Formula & Symmetry & Theory & Remark & ΔEf [eV atom⁻¹] & measured \\
\hline
MoPd6Si6 & P6/mmm & PBEsol & - & -0.34 & - \\
Pb3Si & R3m & SCAN & doubtful: it includes the strain energy of another functional's geometry & 0.27 & - \\
PbZr2O3 & P-6m2 & PBE & doubtful: it relaxed to a cell whose proportions differ from the given one's by over 8% & -2.10 & - \\
In2NCl & P3m1 & r2SCAN & doubtful: it includes the strain energy of another functional's geometry & -0.21 & - \\
AlB2N2P & P3m1 & MS2 & doubtful: it includes the strain energy of another functional's geometry & -0.64 & - \\
InGaAl2O6 & R3 & PBE & doubtful: it includes the strain energy of another functional's geometry & -2.29 & - \\
Ca2SiO4 & P63mc & MACE-MPA-0 (machine-learned potential) & - & -3.00 & Ca2SiO4 (phase not stated): formation enthalpy = -2307.5 kJ/mol (single crystal, 298 K) \\
GaInSSe & R3m & r2SCAN+rVV10 & doubtful: it includes the strain energy of another functional's geometry & -0.69 & - \\
PtNi3GeSi3 & Pm & PBE & - & -0.48 & - \\
Fe3Co2Mn & P-3m1 & PBEsol & - & 0.05 & - \\
GaIn3NAs3 & Pmm2 & MACE-MPA-0 (machine-learned potential) & - & -0.07 & - \\
MgSrLi2P2O8 & P-3 & revPBE+D3(BJ) & doubtful: it includes the strain energy of another functional's geometry & -2.60 & - \\
LiBaGaF6 & P312 & r2SCAN+D3(BJ) & doubtful: it includes the strain energy of another functional's geometry & -3.42 & - \\
K4Cs & C2/m & PET-OMAD-S (machine-learned potential) & - & 0.00 & - \\
VO2 (vanadium dioxide) & I41/amd & PBE & doubtful: it includes the strain energy of another functional's geometry & -2.30 & VO2 (P21/c): formation enthalpy = -713.8 kJ/mol (298 K, Kubaschewski thermochemical tables) \\
VCaSi2 & Pnma & PBE & - & -0.39 & - \\
Co2Pd2SiGe & P3m1 & PBE & - & -0.19 & - \\
fluorite iridium dioxide & - & r2SCAN & - & -0.48 & IrO2 (P42/mnm): formation enthalpy = -249.4 kJ/mol \\
Pt3N & P6322 & r2SCAN & - & 0.69 & - \\
gamma-tin(IV) nitride & - & PBEsol & - & 0.08 & - \\
WVO5 & Pmn21 & LAK & doubtful: it includes the strain energy of another functional's geometry & -2.48 & - \\
ScTaO4 (scandium tantalate) & Pnc2 & r2SCAN+rVV10 & - & -3.52 & - \\
HgMn3S2Te2 & P3m1 & PBEsol & - & -0.10 & - \\
Al2Ti5C3 MAX phase & - & SevenNet-l3i5 (machine-learned potential) & - & -0.81 & - \\